h-MgO (P63/mmc) | WC | mean atomic volume 11.3 Å^3/atom; vs observed: MgO (Fm-3m): volume = 9.34 Å³/atom (diffraction)
WMoS2Se2 (P-6m2), -0.5% uniaxial strain along [1-100] | B3LYP | calculated band gap E_g 1.43 eV; vs observed: WMoS2Se2 (alloy, P63/mmc): optical gap = 1.74 eV (nanostructure, UV-Vis absorbance)
NbMo2ReS8 (P-6m2) | LDA | near-Fermi-level density of states (DOS, window half-width ≈ 0.4 eV) 0.408 states/eV per atom | largest atomic spin magnetic moment 0.003 μ_B
NaBiTi2O6 (P4mm) | PBE (remark: doubtful) | electron band mass 1.04 m_e
Pb2TiO4 (I4/mmm) | GW (G0W0 from PBEsol) | calculated minimum vertical band gap 2.889 eV
cobaltous bromide (CoBr2), two-dimensional crystal | LDA | largest atomic spin magnetic moment 0.823 μ_B
tungsten molybdenum selenide WMoSe6 (P21) | r²SCAN | near-Fermi-level density of states (DOS, window half-width ≈ 0.4 eV) 0.366 states/eV per atom
zirconium titanium silicide ZrTiSi2 (Pmmm) | LDA | near-Fermi-level density of states (DOS, window half-width ≈ 0.2 eV) 0.508 states/eV per atom | avg. Fermi velocity v_F 4.706 10⁵ m/s
Cd2SeTe (P3m1) | PET-OMat-S (machine-learned potential) | mean atomic volume 33.1 Å^3/atom
gold gallium aluminum fluoride Au6GaAlF12 (R-3m), P = 5 GPa | PBE+D3(BJ) (remark: doubtful: the gap is so narrow that the bands may be crossed or inverted) | calculated minimum vertical band gap 0.131 eV
lutetium thallium selenide LuTlSe2 (R-3m) | HSE03 | calculated minimum vertical band gap 2.309 eV
hafnium titanium oxide Hf3TiO8 (I-42m), uniaxially strained by -1.2% along [110] | r²SCAN | mean atomic volume 10.8 Å^3/atom
titanium vanadium oxide TiVO4 (Cmmm), (100) biaxial strain, ε = -2.4% | PBEsol | longest V bond length in the first coordination shell 1.938 Å | lattice strain Δd/d_0 of the (100) planes 0.892 %
Pt3Pd4NiSi8 (Pm), at 3 GPa | PBE | calculated band gap E_g 0.00 eV
PrAu2Cd intermetallic (Fm-3m), (001) biaxial strain, ε = +2.25% | MACE-MPA-0 (machine-learned potential) (remark: not the ground state) | mean atomic volume 23.6 Å^3/atom
gadolinium oxyselenide (Gd2O2Se) (P-3m1), uniaxially strained by -2.4% along [0001] | MACE-MPA-0 (machine-learned potential) | E_strained − E_unstrained 4.563 meV per atom | axial stress under uniaxial loading (tensile positive) -3.320 GPa
ZrTi2N2O (I4mm), +1.5% (100) biaxial strain, out-of-plane dimension fixed | PBE | near-Fermi-level density of states (DOS, window half-width ≈ 0.2 eV) 0.527 states/eV per atom
TaW2Mo intermetallic (P2/m) | PBE | near-Fermi-level density of states (DOS, window half-width ≈ 0.2 eV) 0.381 states/eV per atom | avg. Fermi velocity v_F 7.504 10⁵ m/s
palladium zinc oxide Pd3ZnO4 (Pm-3n) | SevenNet-0 (machine-learned potential) (remark: without LO-TO splitting) | top zone-centre optical mode 480 1/cm
Ge3Si3N8 (C2), (010) biaxial strain, ε = -2.4% | PBE | mean atomic volume 10.4 Å^3/atom
diamond-cubic Ge (Fd-3m) | PBEsol0 | calculated band gap E_g 0.72 eV
rhombohedral germanium(II) selenide (R3m) | PBE | calculated minimum vertical band gap 0.492 eV; vs observed: GeSe (Pnma): smallest direct gap = 1.15 eV (single crystal, room-temperature absorption)
Pd2Ni2GeSi3 (Pm) | r²SCAN | near-Fermi-level density of states (DOS, window half-width ≈ 0.2 eV) 0.305 states/eV per atom
magnesium zinc titanium oxide MgZnTi2O6 (Cm) | PBEsol | E_f -2.70 eV/atom